Simulation summary

ZrZn3 (P6_3/mmc) | LDA | computed Eg: 0.0 eV
beta-CsBiS2 | HSE06 with spin-orbit coupling | computed Eg: 2.1 eV [experiment: band gap = 1.43 eV (β, CsSbS2 type)]
ScIn7N8 (Cm) | r²SCAN | shallow-donor binding energy in the hydrogenic effective-mass approximation: 8.6 meV | effective donor Bohr radius aD: 66.0 angstrom | effective static dielectric constant seen by a point charge: 12.8
disodium tin trioxide (C2/c), neutral O vacancy, in the oxygen-rich limit | HSE | formation energy: 4.6 eV
BiAl(BO3)2 (C2) | the Bethe-Salpeter equation (on r²SCAN's bands) | BSE binding energy of the lowest singlet exciton: 1.527 eV | E(first bright exciton) − E(S1): 0.000 meV | splitting between the lowest singlet and the first non-dark singlet: 0.000 meV | total oscillator strength per unit volume of the lowest-energy bright exciton: 1.81 per nm³ | oscillator strength f of the lowest-energy bright exciton, maximized over light polarization: 5.4 per nm³ | singlet–triplet exchange splitting of the lowest exciton: 719.7 meV
Al31Si (Pm-3m) | r²SCAN | magnetic moment: 0.0 Bohr magnetons per atom
Ni2In3 (P-3m1) | r²SCAN+rVV10 | cell volume per atom: 17 A^3/atom [experiment: volume = 17.65 Å³/atom (diffraction)]
Sc2AsS (P6_3/mmc) | r²SCAN | cell volume per atom: 19 A^3/atom
Bi3O2Se3 (I4/mmm), interstitial Zn atom | r²SCAN+rVV10, against HSE06's band edges | donor energy level below the bottom of the conduction band: 0.27 eV | deepest defect level measured from the nearest band edge: 0.32 eV
Bi2Ge2O7 (C2/m) | r²SCAN | ρ: 6.91 g/cm^3 | E_compound − E_competing phases: 48 meV per atom | cohesive energy (E_coh): 4.51 eV per atom
Cs16Ag8Sc7AlBr48 (Fm-3m) | HSEsol | magnetic moment: 0.0 Bohr magnetons per atom
Cu3Au-type Ni3Pt | r²SCAN | ρ: 12.96 g/cm^3 | E_compound − E_competing phases: -10 meV per atom | cohesive energy (E_coh): 5.00 eV per atom | electronic density of states at the Fermi level N(EF): 1.29 per eV per atom
Sr3Fe2O5 (Immm) | r²SCAN+U | cell volume per atom: 15 A^3/atom
Ti3Rh5 (001) (Pbam) | r²SCAN | surface energy γ: 2.4 J/m2
Sc5SiTe5 (C2/m), (101) surface | r²SCAN | E_vac − EF: 4.0 eV
MgPtO3 (R-3) | HSE | computed direct gap Eg^dir: 3.95 eV
Ca8N5 (F-43m) | r²SCAN+rVV10 | bulk elastic modulus: 59 GPa
HgS2 (100) (Pbca) | the study of adsorption in HSE06+D4 (starting from r²SCAN's structures) | CO adsorption energy (HSE06+D4): -0.17 eV
GdGaAl (P-6m2) | r²SCAN | enthalpy of formation: -0.6 eV per atom
K2Ca2Si2O7 (P-31m) | DD-RSH-CAM | computed difference between the lowest direct and fundamental band gaps (E_dir − Eg) in DD-RSH-CAM: 0.21 eV
Sr2Bi2O2Te3 (C2/m), (20-1) surface | HSE06, as a correction to r²SCAN+rVV10 | IP (HSE06): 4.70 eV | E_vac − E_CBM (HSE06, most stable face): 3.63 eV
Ta4SiC2 (20-21) (P6_3/mmc) | r²SCAN | surface energy γ: 2.6 J/m2
LiCa7V8O16 (C2/m) | HSE | ρ: 4.39 g/cm^3 | E_compound − E_competing phases: 22 meV per atom
lithium niobate-type zinc metagermanate | r²SCAN+rVV10 | modulus of rigidity: 118 GPa | elastic modulus: 302 GPa
In2O(PO4) (P-1) | HSE | computed direct gap Eg^dir: 3.60 eV
wolframite-type scandium orthotantalate | DD-RSH-CAM with spin-orbit coupling | computed Eg: 7.0 eV
Zr6ON2 (110) (Pnnm) | r²SCAN | surface energy γ: 2.0 J/m2
Zr2VAl3 (01-12) (R-3m) | r²SCAN | surface energy γ: 2.1 J/m2
Ca3Mn2O7 (Cmc21) | r²SCAN, with HSE06's ε∞ | max. Gamma-point phonon frequency (incl. LO/TO splitting): 808 cm-1
CdHf2N3 (001) (Pnma) | r²SCAN | E_vac − EF: 3.1 eV
PbNd4Te3 (201) (Cmmm) | r²SCAN (remark: on (201), N next to Nd, H to Nd and Pb) | NH3 dissociation barrier relative to the adsorbed molecule at the r2SCAN level: 1.42 eV | dissociative adsorption barrier of gas-phase NH3 (r2SCAN): 0.47 eV | adsorption energy ΔE_ads of NH3 dissociated into neighboring fragments, calculated with r2SCAN: -0.20 eV | ETS(NH3 dissociation, r²SCAN): 0.467 eV
Tb2MgGe2 (211) (P4/mbm) | r²SCAN | E_vac − EF: 3.6 eV